1. ZnPSeS2 in C2/m, free holes: r2SCAN + SOC maximum power factor divided by relaxation time at 300 K 14 ×10¹⁰ W/(m K² s), maximum power factor divided by relaxation time at 600 K 27 ×10¹⁰ W/(m K² s), maximum power factor divided by relaxation time at 900 K 37 ×10¹⁰ W/(m K² s)
2. P-gold(I) bromide: r2SCAN + SOC thermoelectric power of the undoped crystal at 900 K 108 μV K⁻¹
3. Sc2Se3 in Fddd: DFT-r2SCAN highest polar longitudinal optical phonon frequency 306 cm^-1
4. PrNiIn in P-62m: DFT-r2SCAN root-mean-square displacement of praseodymium along the c axis at 298 K 0.096 angstrom, square root of the mean-square displacement (MSD) of Pr along an axis normal to c at 298 K 0.098 angstrom, root-mean-square displacement of nickel along the c axis at 298 K 0.108 angstrom, square root of the mean-square displacement (MSD) of Ni along an axis normal to c at 298 K 0.112 angstrom, root-mean-square displacement of indium along the c axis at 298 K 0.103 angstrom, square root of the mean-square displacement (MSD) of In along an axis normal to c at 298 K 0.094 angstrom
5. K3YV2O8 in P-3m1, holes: HSE06 + SOC maximum power factor divided by relaxation time at 300 K 25 ×10¹⁰ W/(m K² s), maximum power factor divided by relaxation time at 600 K 32 ×10¹⁰ W/(m K² s), maximum power factor divided by relaxation time at 900 K 33 ×10¹⁰ W/(m K² s)
6. CaMg2WN4 in Pmn21, holes: r2SCAN + SOC maximum power factor divided by relaxation time at 300 K 25 ×10¹⁰ W/(m K² s), maximum power factor divided by relaxation time at 600 K 36 ×10¹⁰ W/(m K² s), maximum power factor divided by relaxation time at 900 K 36 ×10¹⁰ W/(m K² s)
7. Cu4Si in I4/m: DFT-r2SCAN (1/ρ)(dρ/dT) at 300 K 0.37 % per K, volume resistivity at 77 K 0.79 uOhm cm, resistivity of a 8 nm nanowire along the most favorable of the three axes at 300 K 16 uOhm cm, current-weighted average electron MFP ⟨ℓ⟩ at 300 K 17 nm, τ_Drude (300 K) 15 fs, electronic thermal conductivity from the Wiedemann–Franz law at 300 K 130 W/(m·K)
8. VMg30CaO32 in P4/mmm, at 300 K: r2SCAN+U third- to second-order force ratio F_3/F_2 in percent at classical thermal displacements 12, percent 4-phonon contribution to τ⁻¹ of heat-carrying phonons 3
9. YMn3Al4O12 in Im-3, at 600 K: r2SCAN+U frequency at 50% cumulative lattice thermal conductivity 85 cm^-1, frequency at 90% cumulative lattice thermal conductivity 444 cm^-1
10. TaIrZnO6 in P4_2nm, at 600 K: DFT-r2SCAN κ_ph 2.9 W/(m·K), lattice thermal conductivity without isotope scattering 2.9 W/(m·K), lattice thermal conductivity κ_L for 100 nm grains 2.4 W/(m·K), lattice component of thermal diffusivity 0.83 mm²/s, constant-volume volumetric heat capacity ρc_v 3.44 MJ/(m³ K), anharmonic phonon linewidth as a percentage of phonon frequency (weighted by heat capacity) 5.5
11. NbULiO6 in P2_1/c, at 300 K: DFT-r2SCAN frequency at 50% cumulative lattice thermal conductivity 57 cm^-1, frequency at 90% cumulative lattice thermal conductivity 271 cm^-1
12. Ag2Sr in Imma: DFT-r2SCAN unscreened plasma energy ħω_pl 4.6 eV, rms electron speed at E_F 0.77 ×10⁶ m/s, total density of states at E_F (spin up + spin down) 0.34 per eV per atom, electron–phonon coupling constant λ 0.19, transport electron-phonon coupling constant 0.18, phonon energy at which the cumulative transport electron-phonon coupling reaches half its total 8.6 meV
13. Mg4TeSe3 in R3m, electron carriers: r2SCAN + SOC Seebeck coefficient at 900 K and a carrier concentration of 1e+18 cm⁻³ -447 μV K⁻¹, Seebeck coefficient at 900 K and a carrier concentration of 1e+19 cm⁻³ -255 μV K⁻¹, Seebeck coefficient at 900 K and a carrier concentration of 1e+20 cm⁻³ -107 μV K⁻¹
14. jadeite (AlNaSi2O6): DFT-r2SCAN mean atomic volume 10.1 Å³/atom; vs measured: volume 10.05 Å³/atom (259 K, diffraction)
15. YTOS (Y2Ti2O5S2) in I4/mmm, electron carriers: HSE06 + SOC Seebeck coefficient at 600 K and a carrier concentration of 1e+18 cm⁻³ -630 μV K⁻¹, Seebeck coefficient at 600 K and a carrier concentration of 1e+19 cm⁻³ -431 μV K⁻¹, Seebeck coefficient at 600 K and a carrier concentration of 1e+20 cm⁻³ -234 μV K⁻¹, Seebeck coefficient at 600 K and a carrier concentration of 1e+21 cm⁻³ -59 μV K⁻¹
16. AlInAs2 in R3m, free holes: HSE06 + SOC Seebeck coefficient at 900 K and a carrier concentration of 1e+18 cm⁻³ 604 μV K⁻¹, Seebeck coefficient at 900 K and a carrier concentration of 1e+19 cm⁻³ 409 μV K⁻¹, Seebeck coefficient at 900 K and a carrier concentration of 1e+20 cm⁻³ 232 μV K⁻¹, Seebeck coefficient at 900 K and a carrier concentration of 1e+21 cm⁻³ 99 μV K⁻¹
17. Zn3MgTe4 in I-42m, electron carriers: HSE06 + SOC largest ratio of power factor to scattering time at 300 K with a thermopower of at least 100 μV/K in magnitude 1.5 ×10¹⁰ W/(m K² s), largest ratio of power factor to scattering time at 600 K with a thermopower of at least 100 μV/K in magnitude 11 ×10¹⁰ W/(m K² s)
18. Au2Tl2P2Se6 in C2/m: r2SCAN + SOC (remark: The undoped crystal's own electrons and holes change the coefficient by 10 μV/K or more up to 10¹⁸ per cm³ at 900 K, and the second set's often at heavier doping and lower temperature too. Those values hang on the gap, and on giving electrons and holes the same relaxation time. r2SCAN usually makes a gap too narrow. HSE06 gives these bands a gap of 1.55 eV) Seebeck coefficient α (undoped, direction of maximum σ, T = 600 K) -486 μV K⁻¹, Seebeck coefficient α (undoped, direction of maximum σ, T = 900 K) -363 μV K⁻¹, 600 K undoped thermopower along the axis of second-highest σ -399 μV K⁻¹, 900 K undoped thermopower along the axis of second-highest σ -296 μV K⁻¹, thermopower S at 600 K (undoped, direction of third-highest electrical conductivity) -635 μV K⁻¹, thermopower S at 900 K (undoped, direction of third-highest electrical conductivity) -438 μV K⁻¹
19. monoclinic InVO4 in C2/m, holes: r2SCAN + SOC Seebeck coefficient at 900 K and a carrier concentration of 1e+18 cm⁻³ 819 μV K⁻¹, Seebeck coefficient at 900 K and a carrier concentration of 1e+19 cm⁻³ 621 μV K⁻¹, Seebeck coefficient at 900 K and a carrier concentration of 1e+20 cm⁻³ 423 μV K⁻¹, Seebeck coefficient at 900 K and a carrier concentration of 1e+21 cm⁻³ 231 μV K⁻¹
20. Ca4Ta6O19 in I23: DFT-r2SCAN ε_∞ 4.09, ionic permittivity 32.8, refractive index (RI) 2.02, birefringence Δn 0.000, optical reflectivity at photon energies below E_g 0.115, electronic polarisability 48.1 Å³ per formula unit
21. MgGaAlTe4 in I-4: r2SCAN+rVV10 highest phonon frequency ω_max 343 cm^-1, maximum ω_LO(Γ) 343 cm^-1, ⟨ω_ph⟩ 154 cm^-1, Debye temperature from the mean lattice vibrational frequency 294 K, maximum phonon gap 41 cm^-1, zero-point energy correction 28.5 meV per atom
22. Ga2SrBa2As4 in C2/m: r2SCAN + SOC (remark: The undoped crystal's own electrons and holes change the coefficient by 10 μV/K or more up to 10¹⁹ per cm³ at 300 K, up to 10²⁰ at 600 K and up to 10²⁰ at 900 K, and the second set's often at heavier doping and lower temperature too. Those values, of which some even have their sign reversed, hang on the gap, and on giving electrons and holes the same relaxation time. r2SCAN usually makes a gap too narrow. HSE06 gives these bands a gap of 0.44 eV) σ_3/τ (undoped, 300 K) 0.040 ×10¹⁸ per Ω m s, σ_3/τ (undoped, 600 K) 0.51 ×10¹⁸ per Ω m s, σ_3/τ (undoped, 900 K) 1.3 ×10¹⁸ per Ω m s
23. Fe2Ba3O6 in I4/mmm: r2SCAN+U calculated bandgap 2.09 eV
24. Ti3PtS8 in R-3m, electron carriers: r2SCAN + SOC (remark: The undoped crystal's own electrons and holes change the coefficient by 10 μV/K or more up to 10¹⁸ per cm³ at 300 K, up to 10¹⁹ at 600 K and up to 10²⁰ at 900 K, and the second set's often at heavier doping and lower temperature too. Those values, of which some even have their sign reversed, hang on the gap, and on giving electrons and holes the same relaxation time. r2SCAN usually makes a gap too narrow. HSE06 gives these bands a gap of 0.74 eV) Seebeck coefficient at 600 K and a carrier concentration of 1e+18 cm⁻³ 55 μV K⁻¹, Seebeck coefficient at 600 K and a carrier concentration of 1e+19 cm⁻³ -215 μV K⁻¹, Seebeck coefficient at 600 K and a carrier concentration of 1e+20 cm⁻³ -272 μV K⁻¹, Seebeck coefficient at 600 K and a carrier concentration of 1e+21 cm⁻³ -149 μV K⁻¹